Simulation summary

At the GGA-PBE level, CrFePt2 [Pmmm] shows a cell volume per atom of 14 Å3/atom.
At the MACE-MPA-0 (machine-learned potential) level, tetragonal WSi2 [I4/mmm] (-1.5% biaxial strain in the (100) plane, other dimensions held) shows a minimum optical phonon frequency ω_min at the Γ point (imaginary modes negative) of 259.1 cm-1.
According to r²SCAN, Ca1 Hf2 O6 Pb1 [Amm2, #38] (at 5 GPa) has a distance from hafnium to the furthest atom in its first coordination sphere of 2.135 Å and a volumetric strain of -3.290 %.
According to MACE-MPA-0 (machine-learned potential), NiCu [I41/amd] (+2.25% biaxial strain in the (001) plane, other dimensions held) has a strain energy of 11.19 meV/atom and a mean in-plane stress σ∥ (positive = tensile) of 6.652 GPa.
At the SCAN level, B2 AuMg [Pm-3m, #221] (+3.6% uniaxial strain along [001]) shows a minimum optical phonon frequency ω_min at the Γ point (imaginary modes negative) of 205.6 cm-1.
At the GFN1-xTB (tight binding) level, ordered W0.5Mo0.5Se2 [P-3m1, #164] (+1.5% biaxial strain in the (0001) plane) shows a cell volume per atom of 20 Å3/atom.
According to GFN1-xTB (tight binding), ordered Ge0.8Sn0.2 [I-4m2, #119] has a bulk elastic modulus of 68 GPa.
At the GGA-PBE level, C15 ZrV2 shows a cell volume per atom of 17 Å3/atom. Measurements on it find a volume of 17.15 Å³/atom (diffraction).
At the GGA-PBEsol level, Al4 Co1 Ni3 [P4/mmm, #123] (at 3 GPa) shows a cell volume per atom of 11 Å3/atom.
At the GW (G0W0 from PBE) level, ordered W0.5Mo0.5Se0.5Te1.5 [P3m1, #156] (at 3 GPa) (remark: doubtful) shows a computed E_gap of 0.8 eV.
According to PET-MAD-S 1.6 (machine-learned potential), As1 Be1 Na1 [P63/mmc, #194] has a formation energy of -0.5 eV atom⁻¹.
At the PBEsol0 level, LiNbO3-type LiTaO3 (+1.2% biaxial strain in the (0001) plane) shows a computed E_gap of 6.0 eV. Experiment gives unstrained LiTaO3 (R3c) a band gap of 4.53 eV (powder, diffuse reflectance).